First-principles data

crystal & space group & system & functional & result & measured \\
\hline
S2 W1 & P6$_3$/mmc, No. 194 & +1% [11$\bar{2}$0] uniaxial strain & PET-MAD-S 1.6+D3(BJ) (machine-learned potential) & volume 18.1 Å³/atom & unstrained S2 W1 (P63/mmc): volume 17.68 Å³/atom (diffraction) \\
4H-SiC & - & - & PET-OMat-S (machine-learned potential) & energy relative to the R3m structure 0.98 meV/atom & - \\